Simulation summary

Compound & Symmetry & System & Functional & Remark & net spin moment [μB/atom] & observed \\
\hline
MnPt4Fe5 & P4/mmm, no. 123 & - & LDA & - & 1.84 & - \\
ErSeBr & Pmmn, no. 59 & - & rVV10 & not the ground state & 0.99 & - \\
ZrMnY2S6 & R3, no. 146 & spins up-up-down & LDA & - & 0.17 & - \\
CoNi5Cu4 & P4/mmm & - & SCAN+rVV10 & - & 0.42 & - \\
Ta2NiBr12 & P-1, no. 2 & - & r2SCAN & - & 0.13 & - \\
RuF2Br2 & Cmmm & - & LDA & not the ground state & 0.39 & - \\
MnNaO2 & P2/c, no. 13 & - & AM05 & - & 0.00 & - \\
CoCr8 & I4/mmm, no. 139 & +4.5% biaxial strain in the (001) plane, other dimensions held & PBEsol & - & 0.29 & - \\
Fe2RuBi3O9 & P-3m1, no. 164 & - & GAM & - & 0.73 & - \\
Ca2Co3PdGe2P2 & C2 & - & PBEsol & - & 0.17 & - \\
MnCu2Ba2O2Se2 & I4/mmm, no. 139 & - & MS1 & - & 0.48 & - \\
Ru2CeAs2 & I4/mmm, no. 139 & +2% biaxial strain in the (001) plane, other dimensions held & PBEsol+SOC & - & 0.11 & unstrained Ru2CeAs2 (I4/mmm): saturation moment per atom = 0.234 μB (powder, in a saturating field, along c, 2 K, high-field magnetisation along the easy axis) \\
PtNi & Amm2, no. 38 & +1% uniaxial strain along [001], other dimensions held & PBEsol & - & 0.55 & unstrained Ni0.5Pt0.5 (alloy, Fm-3m): saturation moment per atom = 0.22 μB (average moment per atom) \\
CsOsBr6 & R-3m & at 1 GPa & N12-SX & - & 0.38 & - \\
FeBi3O7 & C2221 & - & HSE06 & not the ground state & 0.27 & - \\
Ta3FeCo7Sn & R3m & at 12 GPa & optB88-vdW+SOC & - & 0.21 & - \\
Pd3V & P6_3/mmc, no. 194 & +1.5% biaxial strain in the (0001) plane & r2SCAN & - & 0.39 & - \\
CrLi3O8 & I-42m, no. 121 & - & vdW-DF2 & - & 0.08 & - \\
Co2IrTi3 & P-3m1, no. 164 & +2% uniaxial strain along [1-100] & r2SCAN & - & 0.44 & - \\
PtCrF6 & P-31c, no. 163 & - & PBEsol & - & 0.50 & - \\
Co2Pt7 & P-31m & - & MS-PBEl & - & 0.63 & - \\
MnSrCl4 & P2/m, no. 10 & spins up-up-down & rev-vdW-DF2 & - & 0.28 & - \\
FePtPdTe6 & P312, no. 149 & - & r2SCAN & - & 0.08 & - \\
CaCrF6 & R-3 & - & HSE12s & doubtful: it relaxed to a cell whose proportions differ from the given one's by over 8% & 0.25 & - \\